Computed values

DFT (r2SCAN) gives substitutional zirconium on the hafnium site (Zr_Hf) (site 1 of 2) in Hf2InC (hafnium indium carbide) (No. 160) (1 in 14) a unit-cell edge length a of 3.309 Å, a lattice parameter c of 22.36 Å, a mean dopant–neighbour distance over the 3 closest atoms of 2.281 Å and a relative change in mean atomic volume of 0.332 %.
DFT (PBEsol) gives substitutional selenium on the oxygen site (Se_O) (4-fold site) in Zn4B6O13 (No. 217) (7.69% Se) a calculated largest gap near EF of 4.435 eV and a calculated HOMO-LUMO gap of 4.435 eV. Experimentally, undoped Zn4B6O13 (I-43m) has a band gap of 5.82 eV (powder, absorption spectroscopy).
hybrid DFT (HSE06) predicts that a RuSeTe(100) slab (No. 14) (12.3 Å film) has a calculated min. direct gap of 1.491 eV.
DFT (r2SCAN) predicts that the (100) surface of Mg2SnSiP4 (I-4) (5.8 Å film) has an electron affinity (EA) of 4.01 eV.
hybrid DFT (HSE06) predicts that BaLaNO (No. 26) has an E_f of -1.90 eV per atom.
SCAN gives BaPdSi (barium palladium silicide) (No. 198) a density of states N(E) averaged over approximately EF ± 0.4 eV of 0.309 states/eV per atom.
DFT (LDA) gives the Cr-Al compound Cr4Al (No. 87) a density of states N(E) averaged over approximately EF ± 0.2 eV of 0.650 states/eV per atom.
DFT (r2SCAN) predicts that the (100) facet of Cu2SnS3 (copper tin sulfide) (No. 36) (11.4 Å film) has a surface energy of 0.28 J m⁻².
hybrid DFT (HSE06) predicts that substitutional phosphorus on the sulfur site (P_S) (site 3 of 4) in KYGeS4 (No. 4) (1 in 16) has a unit-cell edge length a of 6.547 Å, a lattice parameter b of 6.583 Å, a lattice parameter c of 8.840 Å, an average distance from the dopant site to its nearest neighbor of 2.269 Å and a relative change in mean atomic volume of 0.253 %.
r2SCAN+D3(BJ)-ATM gives a Mg2Zn3Se2Te3(11-20) slab (No. 160) (6.4 Å film) (remark: doubtful: it includes the strain energy of another functional's geometry) a surface energy of 0.46 J m⁻².
DFT (r2SCAN) gives a neutral magnesium antisite on the indium site (Mg_In) in Mg-In compound Mg3In (No. 194) (24-atom cell, In-rich) a formation energy E_f of 0.69 eV.
LDA+SOC predicts that Mg6La2Ge3 (magnesium lanthanum germanide) (No. 189) has a density of states N(E) averaged over approximately EF ± 0.4 eV of 0.241 states/eV per atom.
DFT (PBEsol) gives the (010) surface of Hf6CN5 (Cmmm) (20.4 Å film) a density of states N(E) averaged over approximately EF ± 0.2 eV of 0.258 states/eV per atom.
DFT (r2SCAN) predicts that substitutional cadmium on the magnesium site (Cd_Mg) (12-fold site) in Mg-Zn-In compound Mg6ZnIn2 (No. 189) (1 in 18) has a ΔE_sub of 0.14 eV.
DFT (r2SCAN) gives B substituting for C in Si4CGe3 (P3m1) (1 in 4) a unit-cell edge length a of 3.701 Å, a lattice parameter c of 12.49 Å, an average distance from the dopant site to its nearest neighbor of 2.023 Å and a relative change in mean atomic volume of 0.371 %.
hybrid DFT (HSE06) predicts that a (100) film of BaGaAlTe4 (barium gallium aluminum telluride) (about 8 Å thick (on the ordered crystal's own axes), with Se for the outermost Te) has an ionization energy of 5.95 eV.
DFT (r2SCAN) gives TaSn3S6Se2 (Pm) a density of states N(E) averaged over approximately EF ± 0.4 eV of 0.174 states/eV per atom.
PET-MAD-S 1.6 (machine-learned potential) predicts that a neutral interstitial argon atom (Ar_i) in Y-Rh-Au compound YRhAu2 (No. 123) (32-atom cell, from the pure elements) (remark: doubtful) has a formation energy E_f of 5.08 eV.
SevenNet-0 (machine-learned potential) gives a neutral nickel antisite on the copper site (Ni_Cu) in Ni-Cu-Al compound Ni2CuAl2 (No. 160) (35-atom cell, from the pure elements) a formation energy E_f of -0.28 eV.
hybrid DFT (HSE06) gives PtSn2V2Se10 (platinum tin vanadium selenide) (No. 8) a max. atomic spin moment ms of 1.847 μ_B.
MACE-MPA-0 (machine-learned potential) gives Ti2Pd2AlSb (I-42d) a bulk elastic modulus of 105 GPa.
DFT (r2SCAN) predicts that a neutral indium antisite on the hafnium site (In_Hf) in Hf-Zr-Co-In compound Hf2Zr2Co2In5 (No. 10) (33-atom cell, from the pure elements) has a formation energy E_f of 1.47 eV.
r2SCAN+SOC predicts that the (100) facet of KPdH (potassium palladium hydride) (No. 63) (8.2 Å film) has an ionization energy of 3.22 eV.
DFT (r2SCAN) gives the (100) facet of Ba2Y2Bi2S (barium yttrium bismuth sulfide) (No. 139) (7.7 Å film) a work function of 2.73 eV.
SevenNet-l3i5 (machine-learned potential) predicts that a neutral P vacancy (site 5 of 5) in In6P5Sb (P3m1) (36-atom cell, from the pure elements) has a formation energy E_f of 1.08 eV.
DFT (r2SCAN) predicts that Cs3TlGa2O6 (C2/m) (remark: doubtful) has a hole effective mass mh* harmonically averaged over directions of 0.873 m0.
hybrid DFT (HSE06) gives the (100) facet of TbAu2Si2 (terbium gold silicide) (No. 139) (6.4 Å film) a work function of 4.44 eV.
DFT (PBEsol) gives Ti2V6C4As3P (No. 8) (remark: doubtful: the average over energy may be far from the value at the Fermi level itself, and can even change the other way) a density of states N(E) averaged over approximately EF ± 0.4 eV of 0.437 states/eV per atom.
DFT (r2SCAN) gives the (001) facet of Ir-Rh compound Ir2Rh (No. 141) (5.7 Å film) a density of states N(E) averaged over approximately EF ± 0.2 eV of 1.377 states/eV per atom.
DFT (PBEsol) predicts that GdSiO (No. 12) has a unit-cell edge length a of 6.574 Å, a lattice parameter b of 3.798 Å and a lattice parameter c of 8.620 Å.
SOGGA predicts that HfTiS2Se2 (P2/m) has a calculated band-gap energy of 0.00 eV.
PBEsol+DMFT predicts that a (010) film of TaMoSi (tantalum molybdenum silicide) (about 12 Å thick ({100} on the underlying tetragonal axes)) has a calculated band-gap energy of 0.00 eV.